Computed values

DFT-LDA predicts that YGaN2 (space group P-4m2) has a cell volume per atom of 14 Å^3/atom.

PET-OMAD-S (machine-learned potential) gives orthorhombic ZnGeN2 (space group Pna21) a cell volume per atom of 11 Å^3/atom. When ZnGeN2 (Pna21) is measured, the volume is 11.40 Å³/atom (diffraction).

DFT (PBE) predicts that HgO (space group P63mc) has a cell volume per atom of 19 Å^3/atom. Measurements on HgO (Imm2) find a volume of 16.13 Å³/atom (diffraction).

DFT (PBEsol) gives WMo3 (space group P2/m) (-1.5% biaxial strain in the (001) plane) a cell volume per atom of 15 Å^3/atom.

MACE-MPA-0 (machine-learned potential) gives Ba2InTaO6 (space group P4/mmm) a cell volume per atom of 15 Å^3/atom.

rigid-ion Morse (force field) predicts that Li2ScAlO4 (space group P-3m1) has a cell volume per atom of 11 Å^3/atom.

DFT-LDA gives MgCdGa4O8 (space group F-43m) ((001) biaxial strain, ε = -2%) a cell volume per atom of 11 Å^3/atom.

DFT (PBEsol) predicts that SiGe (space group R3m) (+0.5% biaxial strain in the (11-20) plane) has a cell volume per atom of 21 Å^3/atom.

r2SCAN meta-GGA predicts that HfZrSe4 (space group R-3m) (at p = 6 GPa) has a cell volume per atom of 21 Å^3/atom.

SevenNet-l3i5 (machine-learned potential) predicts that Hf3Zr3AlPb (space group R-3) has a cell volume per atom of 22 Å^3/atom.

DFT-LDA predicts that Pt2CuAl (space group P4/mmm) (+1.5% [110] uniaxial strain) has a cell volume per atom of 13 Å^3/atom.

PET-OMat-S (machine-learned potential) predicts that PtPdNi2Si4 (space group Pm) (+2.4% biaxial strain in the (100) plane) has a cell volume per atom of 14 Å^3/atom.

r2SCAN meta-GGA gives WMn2Sn (space group Fm-3m) a cell volume per atom of 14 Å^3/atom. In the lab, it shows a volume of 15.75 Å³/atom (diffraction).

DFT (PBE) predicts that GeSi7 (space group P-4m2) has a cell volume per atom of 21 Å^3/atom.

DFT (PBE) gives ZrTa2Nb2N5 (space group R3m) a cell volume per atom of 11 Å^3/atom.

MS2 predicts that Ga3Al2InN3P3 (space group P31m) has a cell volume per atom of 16 Å^3/atom.

DFT (PBE) gives HfMo2N3 (space group P-6m2) (+1.5% biaxial strain in the (10-10) plane) a cell volume per atom of 11 Å^3/atom.

MACE-MPA-0 (machine-learned potential) predicts that Pb3ZrNb2O9 (space group P4mm) (-0.8% [001] uniaxial strain) has a cell volume per atom of 14 Å^3/atom.

r2SCAN meta-GGA gives Au2Bi (space group P63/mmc) (at p = 0.5 GPa) a cell volume per atom of 22 Å^3/atom. In the lab, Au2Bi (Fd-3m) at ambient pressure shows a volume of 20.87 Å³/atom (diffraction).

optB88-vdW predicts that cubic SrHfO3 (space group Pm-3m) has a cell volume per atom of 14 Å^3/atom.

SevenNet-l3i5 (machine-learned potential) predicts that CdZn3SSe3 (space group R3m) (+2% [1-100] uniaxial strain) has a cell volume per atom of 24 Å^3/atom.

r2SCAN meta-GGA gives Ta3Ge2Si4 (space group Fmm2) a cell volume per atom of 15 Å^3/atom.

r2SCAN meta-GGA gives KCu2BN2 (space group I4/mmm) a cell volume per atom of 12 Å^3/atom.

DFT (PBE) gives delta1-MoN ((10-10) biaxial strain, ε = -2%) a cell volume per atom of 10 Å^3/atom. In experiments on unstrained MoN (P63mc), the volume is 10.01 Å³/atom (diffraction).

r2SCAN meta-GGA predicts that HfTi7Si8 (space group Pm) (-0.8% [100] uniaxial strain) has a cell volume per atom of 15 Å^3/atom.

PET-OMat-S+D3(BJ) (machine-learned potential) predicts that CsCu2Cl3 (space group Cmcm) has a cell volume per atom of 25 Å^3/atom. As measured, it has a volume of 26.32 Å³/atom (diffraction).

r2SCAN meta-GGA predicts that wurtzite GaN (space group P63mc) (-2% biaxial strain in the (0001) plane) has a cell volume per atom of 11 Å^3/atom. When unstrained GaN (P63mc) is measured, the volume is 11.52 Å³/atom (diffraction).

PET-OMAD-S (machine-learned potential) predicts that WNb2C3 (space group P-3m1) ((0001) biaxial strain, ε = -1%) has a cell volume per atom of 11 Å^3/atom.

SevenNet-l3i5 (machine-learned potential) gives Cs4RbF5 (space group C2/m) a cell volume per atom of 28 Å^3/atom.

DFT-LDA gives R8 Ge (space group R-3) a cell volume per atom of 20 Å^3/atom. In the lab, Ge (Fd-3m) shows a volume of 22.63 Å³/atom (298 K, diffraction).

r2SCAN meta-GGA gives AlB2N2P (space group P3m1) a cell volume per atom of 9 Å^3/atom.

RPBE predicts that Sn3Ge5 (space group Pm) ((001) biaxial strain, ε = +1%) has a cell volume per atom of 30 Å^3/atom.